At the AM05 level, CuNiSn<sub>4</sub> in P4/mmm shows a volume of 20.8 Å³ per atom.
According to GFN1-xTB (tight binding), AlInGa2P3As in Cm has a volume of 23.0 Å³ per atom.
At the optB88-vdW level, wurtzite gallium phosphide (+1.5% (10-10) biaxial strain) shows a volume of 21.2 Å³ per atom. In the lab, unstrained GaP (F-43m) shows a volume of 20.24 Å³/atom (diffraction).
According to PBEsol, Ti<sub>3</sub>Ir<sub>2</sub>CoAl<sub>3</sub> in P-62m has a volume of 14.4 Å³ per atom.